Ir2PdNiGe4 in Pm by vdW-DF-cx -> theoretical bandgap energy 0.00 eV
Mo2S3Te in P3m1, [0001] axis strained uniaxially by +1.5% by PBE+D3(BJ) -> unit-cell edge length a 3.230 angstrom, cell length c 25.25 angstrom, crystallographic density Dx 6.051 g/cc, average nearest-neighbour interatomic distance 2.459 angstrom, shortest Mo–neighbor distance in the first coordination shell 2.396 angstrom, largest Mo–ligand distance in the first coordination shell 2.706 angstrom
PtMoS4, freestanding sheet by DFT-PBEsol -> theoretical bandgap energy 0.00 eV
ZrNbC2 in P-6m2 by PET-OMat-S (machine-learned potential) -> lowest q = 0 optical phonon frequency ν_opt (minus sign if imaginary) 107.9 cm-1
NaSbF6 in Fm-3m, [110] axis strained uniaxially by +1.6% by DFT-PBEsol -> ε(0) 3.5
klockmannite CuSe in P63/mmc, started as P63/mmc by PBE+D3(BJ) -> density of states within about 0.4 eV of the Fermi energy 0.337 states/eV per atom
Sn9Si7 in Pm by WC (remark: doubtful: it includes the strain energy of another functional's geometry) -> heat of formation 0.16 eV per atom
Na6LiCuS4 in C2/m by DFT-PBE (remark: doubtful) -> harmonic average of the effective mass of holes over crystal directions 2.442 m0
SnSi2Ge3 in P3m1 by GFN1-xTB (tight binding) -> V/N 24.6 A^3/atom
ZrS2, sheet by HSEsol -> ionisation energy 6.96 eV
MgCr2Ni4Ge6 in Cmmm by DFT-PBE -> unit-cell edge length a 5.004 angstrom, lattice constant b 9.339 angstrom, cell length c 7.845 angstrom
Ni3In2VO8 in R-3m by DFT (r2SCAN) -> magnetic moment per atom 0.50 μB/atom
PbSi6C7 in R3m by GFN1-xTB (tight binding) -> theoretical bandgap energy 1.33 eV
CaMgPt6O8 in Pm-3 by DFT-PBEsol -> density of states within about 0.4 eV of the Fermi energy 0.222 states/eV per atom
ZnF2 in P3_121 by DFT (LDA) -> effective mass of electrons 0.50 m0
CdMn3Se4 in P3m1, +0.8% biaxial strain in the (0001) plane by MACE-MPA-0 (machine-learned potential) -> V/N 27.7 A^3/atom
zinc-blende BeSe in F-43m by GFN1-xTB (tight binding) -> V/N 17.0 A^3/atom
Ti4Nb4Si5Ge3 in Pm, [100] axis strained uniaxially by +0.75% by DFT-PBE -> theoretical bandgap energy 0.00 eV
ScInN2 in Pmn2_1, [001] axis strained uniaxially by +1.6% by r2SCAN+D3(BJ) -> harmonic average of the effective mass of holes over crystal directions 1.035 m0, elastic strain energy 0.923 meV/atom, uniaxial stress (tension positive) 1.288 GPa
Li2AgSb in Fm-3m by RPBE (remark: doubtful: differences from other cells or methods may come from unequal k-meshes, smearings or other settings) -> C11 38.36 GPa, C12 40.58 GPa, C44 38.40 GPa
Bi2Te2Se in R-3m, -3% isotropic strain within the (0001) plane by PBE+D3(BJ) (remark: without LO-TO splitting) -> ω_max(Γ) 158 cm-1 [measured: unstrained Bi2Te2Se (ordered tetradymite, quintuple layers Te-Bi-Se-Bi-Te, R-3m): highest zone-centre phonon 154.6 cm⁻¹ (single crystal, 10 K, Raman scattering)]
Al3CoN in R3m by DFT-PBEsol -> density of states within about 0.2 eV of the Fermi energy 0.687 states/eV per atom, spin polarization ratio near the Fermi energy -26.76 %, largest local spin magnetic moment μ_spin 0.469 μ_B
cubic ZnS, +1.2% isotropic strain within the (001) plane by DFT (r2SCAN) -> harmonic average of the effective mass of holes over crystal directions 0.391 m0 [measured: unstrained ZnS (zincblende, F-43m): hole mass 0.59 m_e (300 K)]
InGaSeTe, freestanding sheet, strained +1.2% along both in-plane axes by AM05 -> harmonic average of the effective mass of holes over crystal directions 0.213 m0, elastic strain energy 2.005 meV/atom, average in-plane stress σ2D (+ tensile, − compressive) 0.704 N/m